Calculated properties

## base-centered orthorhombic (BCO) NiTi
DFT (PBE) results
remark: doubtful
mean Fermi velocity: 2.055 10⁵ m/s

## BaSi (space group Cmcm, no. 63)
DFT (PBE) results
remark: doubtful
mean Fermi velocity: 2.599 10⁵ m/s

## L10 NiCu (space group P4/mmm)
DFT (r2SCAN) results
mean Fermi velocity: 3.221 10⁵ m/s

## α-Hf
WC results
remark: doubtful
mean Fermi velocity: 3.526 10⁵ m/s

## HfN2Zr (space group P-6m2, no. 187)
DFT (PBEsol) results
remark: doubtful
mean Fermi velocity: 4.800 10⁵ m/s

## 1T-PtTe2
revPBE results
remark: doubtful
mean Fermi velocity: 5.335 10⁵ m/s

## InBi (space group P4/nmm)
WC results
mean Fermi velocity: 6.423 10⁵ m/s

## MgCd (space group Pmma)
DFT (PBE) results
remark: doubtful
mean Fermi velocity: 9.039 10⁵ m/s

## Cu3Au-type CdPt3
r2SCAN+rVV10 results
remark: doubtful
mean Fermi velocity: 4.128 10⁵ m/s

## β-ZrSi (space group Cmcm)
DFT (PBE) results
remark: doubtful
mean Fermi velocity: 4.861 10⁵ m/s

## CdHf (space group P4/nmm, no. 129)
r2SCAN+D3(BJ) results
remark: doubtful
mean Fermi velocity: 4.896 10⁵ m/s

## L12 FeNi3
vdW-DF-C09 results
remark: doubtful
mean Fermi velocity: 2.964 10⁵ m/s

## Cu2Ni (space group Immm, no. 71)
DFT (PBE) results
mean Fermi velocity: 4.562 10⁵ m/s

## TaNbCTe (space group Imm2)
vdW-DF-cx results
mean Fermi velocity: 3.594 10⁵ m/s

## Janus PtSSe (space group P3m1)
DFT-LDA results
mean Fermi velocity: 4.153 10⁵ m/s

## FeNi (space group R-3m, no. 166)
DFT (PBEsol) results
mean Fermi velocity: 2.951 10⁵ m/s
largest spin moment on one atom: 2.449 μB
experimental value: Fe0.5Ni0.5 (alloy, Fm-3m): ordered moment 2.54 μB (single crystal, for Fe, 300 K, disordered, neutron scattering)

## AlCInO (space group P3m1, no. 156)
PW91 results
remark: doubtful
mean Fermi velocity: 3.928 10⁵ m/s

## AgAl (space group R-3m)
PBE+D3 results
remark: doubtful
mean Fermi velocity: 8.596 10⁵ m/s

## CsCl-type MgRh
DFT (PBE) results
mean Fermi velocity: 5.737 10⁵ m/s

## AuGaTe2 (space group P3m1, no. 156)
DFT (PBEsol) results
remark: doubtful
mean Fermi velocity: 3.557 10⁵ m/s

## GaSe (space group P63/mmc, no. 194)
DFT-LDA results
remark: doubtful
mean Fermi velocity: 6.901 10⁵ m/s

## Pd (space group Fm-3m)
DFT (PBEsol) results
mean Fermi velocity: 2.955 10⁵ m/s

## CsCl-type CoHf
DFT (r2SCAN) results
remark: not the ground state
mean Fermi velocity: 5.807 10⁵ m/s

## HfN (space group P63/mmc, no. 194)
DFT (r2SCAN) results
remark: doubtful
mean Fermi velocity: 5.110 10⁵ m/s

## hcp Ni (space group P63/mmc)
DFT (r2SCAN) results
remark: doubtful
mean Fermi velocity: 2.418 10⁵ m/s

## alpha-Co (space group P63/mmc, no. 194)
DFT (PBEsol) results
remark: doubtful
mean Fermi velocity: 3.473 10⁵ m/s

## CIn2O (space group R3m, no. 160)
DFT (PBE) results
remark: doubtful
mean Fermi velocity: 3.618 10⁵ m/s

## BeCuIrLi (space group F-43m, no. 216)
LDA (VWN) results
mean Fermi velocity: 8.603 10⁵ m/s

## AuBi2 (space group Fm-3m, no. 225)
r2SCAN+D4 results
mean Fermi velocity: 13.16 10⁵ m/s

## AuPd (space group R-3m, no. 166)
DFT (PBEsol) results
mean Fermi velocity: 4.903 10⁵ m/s

## hcp Cd (space group P63/mmc, no. 194)
DFT-LDA results
remark: doubtful
mean Fermi velocity: 12.12 10⁵ m/s

## B2 FeRh (space group Pm-3m)
DFT (PBEsol) results
mean Fermi velocity: 3.089 10⁵ m/s
spin polarisation near the Fermi level: -77.81 %
largest spin moment on one atom: 3.200 μB
experimental value: ordered moment 3 μB (CsCl structure, for Fe, neutron scattering)